Simulation summary

With DFT (LDA), we obtain for SnCu (space group P6/mmm, #191) a mean atomic volume of 18 Å3/atom. Measurements on SnCu (P63/mmc) find a volume of 19.33 Å³/atom (diffraction).

With DFT-r2SCAN, we obtain for Mo₂IrAl₉ (space group P312, #149) a heat of formation of -0.3 eV atom⁻¹.

Calculations on BePb₂S₃ (space group Immm, #71) with DFT-PBEsol (remark: without LO-TO splitting) yield an ω_max(Γ) of 332 cm^-1.

With Stillinger-Weber (force field), we obtain for Hg₂Zn₃S₂Te₃ (space group Imm2, #44) ([100] axis strained by +2%, remaining dimensions unchanged) a lowest zone-center optical phonon frequency (negative if imaginary) of 38.86 cm^-1.

Calculations on BaScSe₂ (space group R-3m, #166) with DFT-HSE06 yield a density of states within about 0.2 eV of the Fermi energy of 0.409 states/eV per atom, a ⟨vF⟩ of 5.673 10⁵ m/s, a Hill-averaged shear modulus GH of 35.90 GPa, an aggregate Young's modulus Y (VRH) of 89.74 GPa, an elastic stiffness constant C11 of 97.81 GPa and an elastic stiffness constant C12 of 28.12 GPa.

With PET-OMAD-S (machine-learned potential), we obtain for PtAl (space group P4/nmm, #129) a total-energy difference E − E_P213 of 103.5 meV per atom.

Calculations on TiVMoTe₆ (space group Cm, #8) with r2SCAN+rVV10 yield a mean atomic volume of 26 Å3/atom.

Calculations on InGa₂Al₃P₆ (space group P3m1, #156) with DFT-PBEsol yield a calculated energy band gap of 1.1 eV.